{"formula": "Rb2CaSnCl6", "sg": "R3", "case": "V_{Rb}× (site 1 of 2), 30-atom host supercell", "xc": "PBE", "net spin moment of the cell [μB]": 1, "largest spin moment on one atom [μB]": 0.236}
{"formula": "GaS", "sg": "R3m", "case": "two-dimensional crystal, thickness of 3 layers", "xc": "PBE+D3(BJ)", "electron affinity [eV]": 3.88}
{"formula": "YRe2SiC", "sg": "Cmcm", "xc": "r2SCAN+rVV10", "density of states within about 0.4 eV of the Fermi level [states/eV per atom]": 0.469}
{"formula": "Zn4SnGeSi2N8", "sg": "P1", "xc": "PBEsol", "formation energy [eV per atom]": -0.50}
{"formula": "NiAl5", "sg": "Cmmm", "case": "(100) surface, 3.9 Å film", "xc": "SevenNet-0 (machine-learned potential)", "surface energy [J/m²]": 0.70}
{"formula": "3R-MoTe2", "sg": "R3m", "case": "two-dimensional crystal, 1-layer-thick film", "experiment": "MoTe2 (P63/mmc): electron affinity 4.14 eV (film, 5.6 nm, UPS valence edge combined with the Tauc gap)", "xc": "LDA", "electron affinity [eV]": 3.31}
{"formula": "FeW3", "sg": "Fm-3m", "xc": "PBEsol", "density of states within about 0.2 eV of the Fermi level [states/eV per atom]": 0.610, "mean Fermi velocity [10⁵ m/s]": 3.008, "spin polarisation near the Fermi level [%]": 21.65, "shear modulus (Hill average) [GPa]": 118.5, "Young's modulus (Hill average) [GPa]": 312.6, "elastic constant C11 [GPa]": 411.5}
{"formula": "Sr2Co2O5", "sg": "P4/mmm", "case": "Mn_{Co} (4-fold site), with 25% manganese", "xc": "PBE", "density of states within about 0.4 eV of the Fermi level [states/eV per atom]": 0.489, "spin polarisation near the Fermi level [%]": -58.83, "net spin moment of the cell [μB]": 12.19, "largest spin moment on one atom [μB]": 3.455}
{"formula": "Si3As3N", "sg": "P63/m", "xc": "PBEsol", "lowest optical phonon at the zone centre (negative if imaginary) [cm⁻¹]": 48.44}
{"formula": "half-Heusler ZrCoSb", "sg": "F-43m", "case": "(110) surface, 10.8 Å film", "xc": "PBE", "ionization potential [eV]": 3.95}
{"formula": "PtPd2NiSi4", "sg": "P4mm", "case": "Sb_{Si} (next to 4 Ni, 1 Pd, 1 Pt and 4 Si), 25% Sb-doped, under -2.4% (001) epitaxial strain", "xc": "PBE+SOC", "density of states within about 0.4 eV of the Fermi level [states/eV per atom]": 0.394}
{"formula": "TiN", "case": "V_{Ti}×, 32-atom cell, Ti-rich growth conditions", "xc": "WC", "remark": "doubtful: it includes the strain energy of another functional's geometry", "formation energy [eV]": 4.24}
{"formula": "NaSnN", "sg": "P63mc", "case": "(11-20) face, t_film = 10.0 Å", "xc": "PBEsol", "ionization potential [eV]": 3.49}
{"formula": "GeCrTe3", "case": "Te_{Cr}× in a sheet, 30-atom simulation cell, with respect to the elemental phases", "xc": "MACE-MPA-0 (machine-learned potential)", "formation energy [eV]": 1.18}
{"formula": "RuNiSi2", "sg": "P21", "case": "(001) face, t_film = 4.6 Å", "xc": "PBE", "work function [eV]": 4.54}
{"formula": "W5Mo2", "sg": "C2/m", "xc": "vdW-DF-C09", "density of states within about 0.2 eV of the Fermi level [states/eV per atom]": 0.505}
{"formula": "Bi2Sb2SeTe5", "sg": "C2/m", "case": "two-dimensional crystal, thickness of 2 layers", "xc": "PBE+D3(BJ)", "calculated smallest direct gap [eV]": 0.428}
{"formula": "MnFeNi", "sg": "I4mm", "xc": "r2SCAN+rVV10", "density of states within about 0.2 eV of the Fermi level [states/eV per atom]": 0.735, "mean Fermi velocity [10⁵ m/s]": 3.455, "spin polarisation near the Fermi level [%]": -20.74, "largest spin moment on one atom [μB]": 3.102}
{"formula": "ZrTiS2Se2", "sg": "Pm", "case": "two-dimensional crystal, 1-layer-thick film", "xc": "PBE", "work function [eV]": 5.41}
{"formula": "ordered GaTe0.5Se0.5", "sg": "P63mc", "case": "two-dimensional crystal, 1-layer-thick film", "xc": "HSE06@PBE", "remark": "doubtful", "electron affinity [eV]": 3.83}
{"formula": "FeSi-type RuSi", "sg": "P213", "experiment": "band gap 0.26 eV (electrical transport)", "xc": "PBE", "calculated band gap [eV]": 0.22}
{"formula": "SnSi4C3Ge2", "sg": "R3m", "case": "(11-20) surface, 7.0 Å film", "xc": "PBE", "mean distance to the nearest neighbour [Å]": 2.052, "distance between the film's outermost nuclei [Å]": 7.030, "shortest distance between two atoms [Å]": 1.807}
{"formula": "Sc5InN6", "sg": "Cmmm", "case": "C_{N} (site 1 of 4), substitution level 1/12", "xc": "B3LYP", "remark": "doubtful", "net spin moment of the cell [μB]": 0.000, "largest spin moment on one atom [μB]": 0.000}
{"formula": "PdPb2", "sg": "I4/mcm", "case": "(101) surface, 8.9 Å film", "xc": "PBEsol", "mean distance to the nearest neighbour [Å]": 2.831, "distance between the film's outermost nuclei [Å]": 7.237, "shortest distance between two atoms [Å]": 2.744}
{"formula": "wolframite-type NiWO4", "case": "(001) face, t_film = 9.7 Å", "xc": "LDA", "surface energy [J/m²]": 1.58}
{"formula": "Heusler MnAu2Al", "case": "(110) face, t_film = 4.5 Å", "xc": "LDA", "remark": "doubtful: it includes the strain energy of another functional's geometry", "surface energy [J/m²]": 1.60}
{"formula": "TiMoGe2", "sg": "P-6m2", "case": "(010) face, t_film = 6.1 Å", "xc": "PBE", "density of states within about 0.2 eV of the Fermi level [states/eV per atom]": 0.969}
{"formula": "HfTaNbTiO8", "sg": "Cmm2", "xc": "optB88-vdW+U", "density of states within about 0.4 eV of the Fermi level [states/eV per atom]": 0.303, "spin polarisation near the Fermi level [%]": 53.22, "largest spin moment on one atom [μB]": 0.977, "energy of mixing from HfNb2TiO8 and HfTa2TiO8 in the Cmm2 structure [meV/atom]": -2.114}
{"formula": "ordered Mg0.5Zn0.5O", "sg": "R-3m", "xc": "PBEsol+D3", "remark": "doubtful: it includes the strain energy of another functional's geometry", "formation energy [eV per atom]": -2.23}
{"formula": "rock-salt MgS", "case": "Cu_{i}×, 32-atom host supercell", "xc": "PBEsol", "calculated widest gap near the Fermi level [eV]": 2.608, "calculated gap between filled and empty levels [eV]": 0.000}
{"formula": "BeNi3Al2", "sg": "Cmmm", "xc": "LAK", "density of states within about 0.4 eV of the Fermi level [states/eV per atom]": 0.484}
{"formula": "SnGeSSe", "case": "two-dimensional crystal", "xc": "PBE", "energy of mixing from Sn2SSe and Ge2SSe as such sheets [meV/atom]": -0.534}